When Hf2CO (space group R-3m) is calculated with MACE-MPA-0 (machine-learned potential), the C44 is 93.09 GPa, the Poisson's ratio (Hill) is 0.280, the vL (polycrystal) is 5.241 km/s, the speed of sound (shear waves, polycrystal) is 2.899 km/s and the ΘD (elastic) is 417.8 K. We ran LAK on the (100) surface of KGaF4 (space group I-4m2) (14.9 Å film) (remark: doubtful: it includes the strain energy of another functional's geometry) and found that its specific surface energy is 0.14 J m-2. When a substitutional Br impurity at the Te site (Br_Te) (next to 3 Zr) in ZrTaTe4 (space group P-3m1) (25% Br doping) is calculated with LDA (VWN), the DOS within ~0.4 eV of EF is 0.540 states/eV per atom. We ran EAM (force field) on a (010)-oriented surface of NiAl3 (space group Pnma) (d_slab = 7.4 Å) and found that its specific surface energy is 1.44 J m-2. Measurements on NbNi3 (Pmmn) find a volume of 12.44 Å³/atom (diffraction). We ran DFT (PBEsol) on NbNi3 (space group Pmmn) and found that its volume per atom is 11.9 Å³ per atom. When a nanosheet of ordered SnS0.5Se0.5 (space group P2_1/m) (2 ML) is calculated with rev-vdW-DF2, the ionisation energy is 4.57 eV. We ran DFT-LDA on a nanosheet of InSbSeTe2 (space group R3m) (layer number N = 1) (remark: doubtful: it includes the strain energy of another functional's geometry) and found that its E_form is -0.21 eV atom⁻¹. We ran DFT-LDA on the neutral Zn vacancy (V_Zn) in ordered Mg0.5Zn0.5O (space group C2/m) (48-atom cell, chemical potentials of the pure elements) (remark: doubtful: it includes the strain energy of another functional's geometry) and found that its formation energy is 5.49 eV.